Calculated properties

Formula, Space group, Case, Functional, Remark, Result, observed
Ca6AgAuIn4 intermetallic, I4/mmm, -, HISS, -, V/N 27.6 Å³ per atom, -
SrNaN, I4mm, -, PET-OMAD-S+D3(BJ) (machine-learned potential), -, lowest zone-centre optic mode frequency (negative when imaginary) 71.56 cm-1, -
PoTeSe4, P2/m, -, r²SCAN+D3(BJ), -, calculated Eg 0.38 eV, -
Li2AgSn, F-43m, -, DFT-r2SCAN, -, lowest zone-centre optic mode frequency (negative when imaginary) 121.5 cm-1; total EPC strength λ 0.359; mean free path of electrons at 300 K 14.00 nm, -
La3P2S, P-3m1, -, DFT-r2SCAN, -, V/N 27.2 Å³ per atom, -
copper oxide (Cu3O), P-31m, -, r²SCAN-L, -, V/N 10.9 Å³ per atom, -
barium ruthenium indium oxide (Ba2RuInO6), Fm-3m, -, r²SCAN+D3(BJ)-ATM, not the ground state, V/N 13.8 Å³ per atom, Ba2RuInO6 (P-3m1): volume 14.34 Å³/atom (diffraction)
gallium aluminum nitride (GaAl4N5), Immm, -, DFT-r2SCAN, -, lowest zone-centre optic mode frequency (negative when imaginary) 164.4 cm-1; average lattice thermal conductivity at 300 K 30.54 W/m·K; mean κ_lat of the monoisotopic crystal at T = 300 K 30.73 W/m·K, -
tin lead silicide (Sn2Pb9Si), P3m1, -, PET-MAD-S 1.6 (machine-learned potential), -, G_VRH 13.02 GPa; Young's modulus E in the Hill approximation 34.77 GPa; C11 55.36 GPa; C12 26.69 GPa; C13 23.51 GPa; C33 58.97 GPa, -
vanadium sulfide (V3S2), I4/mmm, at a pressure of 1.5 GPa, HSE06+D3(BJ), -, V/N 12.6 Å³ per atom, -
VNb2Mn3, P4/mmm, -, r²SCAN+SOC, -, DOS near EF (about ±0.2 eV) 0.318 states/eV per atom, -
Ba2ScO3, Immm, +1.5% uniaxial strain along [001], DFT-r2SCAN, -, longest Ba bond length in the first coordination shell 2.840 Å; strain averaged over the two transverse directions -0.441 %, -
Co4S3OCl4, P3m1, -, rVV10, -, G_VRH 22.06 GPa; Young's modulus E in the Hill approximation 56.75 GPa; C11 154.7 GPa; C12 41.39 GPa; C13 18.01 GPa, -
CaNiGeSi2, I4mm, -, DFT-r2SCAN, -, lattice parameter along the a axis 4.107 Å; lattice constant c 9.831 Å; calculated density 4.557 g cm⁻³; mean nearest-neighbor separation 2.438 Å, -
Ge6STe5, P-3m1, -, DFT-r2SCAN, -, lowest zone-centre optic mode frequency (negative when imaginary) -141.9 cm-1, -
LiTiZnGa intermetallic, Pmmm, -, DFT-PBEsol, -, lowest zone-centre optic mode frequency (negative when imaginary) 69.03 cm-1, -
indium aluminum sulfide (InAlS2), C2/c, -, DFT-r2SCAN, doubtful, harmonic mean of the directional hole effective masses 0.644 mₑ, -
yttrium scandium indium nitride (YSc2In2N5), R-3m, ε_biax = -0.75% in the (0001) plane, DFT-r2SCAN, -, ε⊥ (normal to the (0001) plane) 0.395 %, -
Hf4CuGeC2, P-6m2, -, DFT-PBEsol, "doubtful: the average over energy may be far from the value at the Fermi level itself, and can even change the other way", DOS near EF (about ±0.2 eV) 0.481 states/eV per atom, -
Y4N2S2Se, C2/m, -, DFT-PBEsol, -, calculated minimum direct band gap 1.296 eV, -
Sc3Se2S2, C2/m, -, vdW-DF-C09, -, DOS near EF (about ±0.2 eV) 0.295 states/eV per atom, -
davemaoite (CaSiO3), Pm-3m, "under uniaxial strain of +2% in the [001] direction, other dimensions fixed", DFT-r2SCAN, without LO-TO splitting, highest optical phonon frequency at Γ 728 cm-1, -
Sc3Zr, Pmm2, -, DFT-HSE06, -, calculated Eg 0.00 eV, -
Pd7In intermetallic, I4/mmm, uniaxial strain ∥ [100]: +2%, v2-sregTM, -, DOS near EF (about ±0.2 eV) 1.226 states/eV per atom, -